Within PBE, orthorhombic zinc silicon nitride is found to have a cell volume per atom of 11 A^3/atom.

Within PET-OMAD-S (machine-learned potential), OsTcO6 [P4/mmm] is found to have a cell volume per atom of 13 A^3/atom.

Within PET-MAD-S 1.6 (machine-learned potential), simple cubic silicon is found to have a cell volume per atom of 16 A^3/atom. In experiments on Si (Fd-3m), the volume is 20.02 Å³/atom (diffraction).

MnRhNiSn [F-43m] (at 15 GPa) was studied in PBEsol, where its cell volume per atom equals 13 A^3/atom.

Within rVV10, SnGe7Se8 [Cm] (+0.8% biaxial strain in the (001) plane) is found to have a cell volume per atom of 26 A^3/atom.

Within rev-vdW-DF2, ZrNI [R-3m] is found to have a cell volume per atom of 21 A^3/atom.

Within PET-OMat-S (machine-learned potential), Al2Cu3 [C2/m] is found to have a cell volume per atom of 13 A^3/atom.

Within PET-MAD-S 1.6 (machine-learned potential), Zr2CSn MAX phase (uniaxially strained by +1.6% along [11-20]) is found to have a cell volume per atom of 18 A^3/atom.

Within SevenNet-0 (machine-learned potential), Al2GaBP4 [P3m1] is found to have a cell volume per atom of 18 A^3/atom.

Ni2WSb [Fm-3m] was studied in PBE, where its cell volume per atom equals 15 A^3/atom.

AlCo4CuSe8 [F-43m] was studied in LDA, where its cell volume per atom equals 17 A^3/atom.

Within PBEsol, cobalt monosilicide (CoSi) [P63/mmc] is found to have a cell volume per atom of 14 A^3/atom.

Within PBE+U, Sr2Cu2VO5 [Immm] is found to have a cell volume per atom of 13 A^3/atom.

Within GFN1-xTB (tight binding), SiGe [R3m] (biaxial ε∥ = +0.5%, (0001) plane) is found to have a cell volume per atom of 23 A^3/atom.

ditungsten boride (W2B) [I4/mcm] was studied in r2SCAN, where its cell volume per atom equals 12 A^3/atom. As measured, W2B (I4/mcm) has a volume of 12.26 Å³/atom (diffraction).

Within r2SCAN+D3(BJ), AgAlO2 [P4/mmm] is found to have a cell volume per atom of 12 A^3/atom. Measurements on AgAlO2 (P63/mmc) find a volume of 11.09 Å³/atom (diffraction).

Within SevenNet-l3i5 (machine-learned potential), Al2CdTe4 [I-4] (4 GPa) is found to have a cell volume per atom of 30 A^3/atom.

Ta2LiNaO6 [R32] was studied in PBEsol, where its cell volume per atom equals 11 A^3/atom.

WNb2Ta2B5 [R-3m] was studied in PBE, where its cell volume per atom equals 12 A^3/atom.

K3Cl2Br [I4/mmm] (uniaxially strained by +1% along [110]) was studied in PET-OMAD-S (machine-learned potential), where its cell volume per atom equals 32 A^3/atom.

ZnHgSSe [R3m] was studied in Stillinger-Weber (force field), where its cell volume per atom equals 24 A^3/atom.

antifluorite magnesium plumbide (uniaxially strained by -3% along [001]) was studied in PW91, where its cell volume per atom equals 27 A^3/atom. As measured, unstrained Mg2Pb (Fm-3m) has a volume of 26.38 Å³/atom (293 K, diffraction).

Within PET-OMAD-S (machine-learned potential), MoCaS2Cl [I-4m2] is found to have a cell volume per atom of 23 A^3/atom.

Within RPBE, Mo2Al2Cu [I4mm] is found to have a cell volume per atom of 15 A^3/atom.